DFT results

A-site-ordered perovskite BaLaCo2O6 in P4/mmm / r2SCAN meta-GGA / largest site-resolved magnetic moment 1.98 Bohr magnetons / saturation magnetization 0.48 T / spin polarization ratio at the Fermi energy (absolute value) 43 % / lowest energy among non-FM spin configurations, referenced to FM 81 meV per magnetic atom; vs measured: saturation moment per atom = 0.4 μB (5 K, SQUID magnetometry)
W2DyLiO8 in P2/c / HSE06, of the electrons alone, at long wavelengths / Δn 0.077 / RI 1.952